First-principles data

1. Na2AgSb in No. 63: HSE calculated band gap E_g 1.1 eV
2. YbRh2B2C in I4/mmm: r²SCAN theoretical density 9.37 g/cm3, formation energy with respect to competing phases 66 meV atom⁻¹, crystal binding energy relative to isolated atoms 6.06 eV atom⁻¹, N(E_F) 0.80 per eV per atom
3. MgMnI5 in No. 8: r2SCAN+rVV10 E_form -0.8 eV atom⁻¹
4. NiGe2 (nickel digermanide) in No. 64: GGA-PBEsol theoretical density 7.70 g/cm3, N(E_F) 0.38 per eV per atom
5. Sr6Si2NH in No. 83: r²SCAN electron effective mass m* 0.54 mₑ
6. Cs2Cd(SeO3)2 in No. 166: HSE E_form -1.3 eV atom⁻¹
7. Na2CuP in Cmcm: r²SCAN static dielectric constant 14
8. YAl2SbS6 in No. 6: DD-r2SCANH with spin-orbit coupling calculated band gap E_g 2.4 eV
9. Na2GeO3 in Ama2: r2SCAN+rVV10 calculated smallest direct band-gap energy E_g,dir 2.70 eV
10. LiMgGa in No. 62, pH: 7: a Pourbaix diagram (r2SCAN, with tabulated energies of ions and oxides) thermodynamic driving force for aqueous decomposition at pH 7 and a potential of 1.23 V 5.12 eV atom⁻¹, mole fraction of constituent elements other than O and H leached or evolved as gas at 1.23 V, pH 7 67 %, Pilling–Bedworth ratio for the O-containing solids formed at pH 7 and 1.23 V 0.5
11. chalcopyrite zinc tin arsenide in No. 122: r2SCAN+rVV10 electron effective mass in the lightest direction 0.03 mₑ, electron effective mass in the heaviest direction 0.04 mₑ, conduction-band density of states effective mass 0.03 mₑ, energy separation to the next conduction band at the CBM 1.05 eV, smallest splitting between the lowest and next conduction bands near the conduction band minimum 0.95 eV, m_h* along the lightest direction 0.36 mₑ; vs observed: hole mass 0.35 m_e
12. La2O2Te (lanthanum oxytelluride) in No. 164: r²SCAN calculated smallest direct band-gap energy E_g,dir 1.62 eV
13. SrHgO2 in No. 166: r2SCAN+rVV10 theoretical density 6.69 g/cm3, formation energy with respect to competing phases -131 meV atom⁻¹, crystal binding energy relative to isolated atoms 3.97 eV atom⁻¹
14. Th2BiSb in No. 123: r²SCAN intrinsic resistivity at 300 K 27 μΩ-cm
15. rutile tin dioxide: r2SCAN+rVV10 with independent particles and HSE06's gap high-frequency dielectric constant ε_∞ in the independent-particle approximation 3.74, Abbe value 32.2, polarization anisotropy of the absorption onset 0.67 eV, maximum theoretical power conversion efficiency (PCE) of a solar absorber layer 500 nm thick 0.5 %, α(589 nm) 0.00 per μm; vs observed: electronic permittivity 4.1 (approximate value)
16. LaGaO3 in I4/mcm: r2SCAN, of the electrons alone, at long wavelengths refractive index 2.163, birefringence 0.062
17. Au5Cd in No. 155: r²SCAN theoretical density 16.99 g/cm3, formation energy with respect to competing phases 5 meV atom⁻¹, crystal binding energy relative to isolated atoms 3.13 eV atom⁻¹, N(E_F) 0.27 per eV per atom
18. Bi4MgNb2O12 in No. 42: r²SCAN E_form -2.1 eV atom⁻¹
19. NaPaO3 in R3c: HSE calculated smallest direct band-gap energy E_g,dir 5.15 eV
20. Tl4CdI2Br4 in No. 128: r2SCAN+rVV10 total magnetic moment per atom 0.0 μB/atom
21. NaSb(PO4)2 in C2/m: r2SCAN+rVV10 static dielectric constant 8
22. InGaAl2N4 in No. 6: a calculation of effective masses (r2SCAN on HSE06's structure, without spin-orbit coupling) r2SCAN-calculated average m_h* 1.10 mₑ, conduction-band density of states effective mass 0.23 mₑ, electron effective mass in the lightest direction 0.23 mₑ, electron effective mass in the heaviest direction 0.25 mₑ, energy separation to the next conduction band at the CBM 2.34 eV, density of states effective mass of holes m_dh 1.74 mₑ
23. Zr5CuSb3 in No. 193: PBEsol, at 300 K with vibrations atomic volume at 300 K with phonon contributions (PBEsol) 20.33 Å³/atom
24. ordered In0.5Al0.5F2 in No. 15: r2SCAN+rVV10 E_form -3.2 eV atom⁻¹
25. SnBrF in No. 62: r2SCAN+rVV10 highest Γ-point phonon frequency without LO–TO splitting 425 cm⁻¹, phonon frequency ω of the strongest Raman-active mode with 120 < ω < 400 cm⁻¹ 148 cm⁻¹, differential Raman cross-section per unit volume of the most intense peak between 120 and 400 cm⁻¹ 1077.7 10⁻⁹ per cm and steradian, combined scattering efficiency of all Raman peaks from 120 to 400 cm⁻¹ (longitudinal optical phonons omitted) 2117.2 10⁻⁹ per cm and steradian, area of the most intense Raman band in the 120–400 cm⁻¹ range as a percentage of the full-spectrum area 33 %
26. Li2CuBe in F-43m: r²SCAN theoretical density 3.09 g/cm3, crystal binding energy relative to isolated atoms 2.60 eV atom⁻¹, N(E_F) 0.341 per eV per atom
27. NaGeI3 in No. 36: r2SCAN+rVV10 (remark: without LO-TO splitting) highest optical phonon frequency at Γ 173 cm⁻¹
28. AlTeBr in Pca21: HSE calculated smallest direct band-gap energy E_g,dir 3.90 eV
29. Ba2ZrS4 in I4/mmm: HSE V/N 28 Å³/atom
30. TlF (thallium fluoride) in No. 129: r2SCAN+rVV10 min ω_opt(Γ) 38 cm⁻¹, maximum zone-center phonon frequency with LO-TO splitting 346 cm⁻¹, lowest principal static relative permittivity 10.26
31. ZnBe(CN2)2 in C222: r²SCAN calculated band gap E_g 3.5 eV
32. Al2BP3O12 in P1: r²SCAN E_form -2.7 eV atom⁻¹